{"formula": "CaPd2SeO6", "sg": "P21/c", "xc": "DFT-r2SCAN", "formation energy [eV atom⁻¹]": -1.3}
{"formula": "Cr2FeP3", "sg": "Pnma", "xc": "DFT-PBEsol", "formation energy [eV atom⁻¹]": -0.7}
{"formula": "Th2Pt2Cd", "sg": "P4/mbm", "xc": "DFT-r2SCAN", "formation energy [eV atom⁻¹]": -1.1}
{"formula": "AgInZrTe4", "sg": "P4122", "xc": "r2SCAN+rVV10", "formation energy [eV atom⁻¹]": -0.6}
{"formula": "Sc4AlN5", "sg": "Cmc21", "xc": "DFT-r2SCAN", "formation energy [eV atom⁻¹]": -2.0}
{"formula": "ScMoFeRu3Ga2", "sg": "Cmme", "xc": "DFT-PBEsol", "formation energy [eV atom⁻¹]": -0.3}
{"formula": "Mg3W5Ag2", "sg": "Pmma", "xc": "DFT-r2SCAN", "formation energy [eV atom⁻¹]": 0.0}
{"formula": "Mg3CoFe8O16", "sg": "I-42d", "xc": "r2SCAN+U", "formation energy [eV atom⁻¹]": -1.9}
{"formula": "Na2LaSe", "sg": "P4/nmm", "xc": "DFT-PBEsol", "formation energy [eV atom⁻¹]": -0.9}
{"formula": "Ag4CoS3", "sg": "Pc", "xc": "r2SCAN+rVV10", "formation energy [eV atom⁻¹]": -0.2}
{"formula": "Ni3Pd11Sb2", "sg": "C2/m", "xc": "DFT-r2SCAN", "formation energy [eV atom⁻¹]": -0.2}
{"formula": "CuMo6Te8", "sg": "P-1", "case": "spin polarisation off", "xc": "DFT-r2SCAN", "formation energy [eV atom⁻¹]": -0.2}
{"formula": "Hf2WO7", "sg": "P21/c", "xc": "r2SCAN+rVV10", "formation energy [eV atom⁻¹]": -3.2}
{"formula": "thorium(IV) carbide", "sg": "Cmcm", "xc": "DFT-r2SCAN", "formation energy [eV atom⁻¹]": -0.2, "observed": "ThC (Fm-3m): formation enthalpy -123.8 kJ/mol, or -0.6418 eV/atom (298 K, standard enthalpy of formation)"}
{"formula": "Sr3O(O2)3", "sg": "P63/mcm", "xc": "DFT-r2SCAN", "formation energy [eV atom⁻¹]": -1.8}
{"formula": "Cu2TiO4", "sg": "P21/c", "xc": "DFT-r2SCAN", "formation energy [eV atom⁻¹]": -1.8}
{"formula": "Tl2Sn2TaO5", "sg": "P21/c", "xc": "DFT-r2SCAN", "formation energy [eV atom⁻¹]": -1.8}
{"formula": "GaSiBO5", "sg": "P21/c", "xc": "r2SCAN+rVV10", "formation energy [eV atom⁻¹]": -2.6}
{"formula": "niobium monophosphide", "sg": "I41md", "xc": "DFT-r2SCAN", "formation energy [eV atom⁻¹]": -1.1}
{"formula": "Na3RuO4", "sg": "P2/c", "xc": "DFT-r2SCAN", "formation energy [eV atom⁻¹]": -1.6}
{"formula": "BaZrWN4", "sg": "C2/c", "xc": "DFT-r2SCAN", "formation energy [eV atom⁻¹]": -1.3}
{"formula": "SrMn3S4", "sg": "P3121", "xc": "DFT-r2SCAN", "formation energy [eV atom⁻¹]": -1.4}
{"formula": "Mn4N3", "sg": "P4/nmm", "xc": "DFT-r2SCAN", "formation energy [eV atom⁻¹]": -0.6}
{"formula": "scandium monogermanide", "sg": "I41/amd", "case": "spin polarisation off", "xc": "DFT-r2SCAN", "formation energy [eV atom⁻¹]": -0.8}
{"formula": "AgPdNbO4", "sg": "P21/m", "xc": "DFT-r2SCAN", "formation energy [eV atom⁻¹]": -1.6}
{"formula": "CaCuSnS2", "sg": "P21/m", "xc": "DFT-r2SCAN", "formation energy [eV atom⁻¹]": -1.1}
{"formula": "La2Re3O9", "sg": "P-3c1", "xc": "DFT-HSE06", "formation energy [eV atom⁻¹]": -2.2}
{"formula": "Ba2Ti5O9", "sg": "P4/mmm", "xc": "DFT-r2SCAN", "formation energy [eV atom⁻¹]": -3.1}
{"formula": "Cr2HfGeSe6", "sg": "Fdd2", "xc": "DFT-r2SCAN", "formation energy [eV atom⁻¹]": -0.9}
{"formula": "LuGa3O6", "sg": "Pna21", "xc": "DFT-r2SCAN", "formation energy [eV atom⁻¹]": -2.5}
{"formula": "CuCoIn2Se5", "sg": "Cmcm", "xc": "r2SCAN+rVV10", "formation energy [eV atom⁻¹]": -0.4}
{"formula": "PbMnZrO5", "sg": "R-3", "xc": "r2SCAN+U+rVV10", "formation energy [eV atom⁻¹]": -2.4}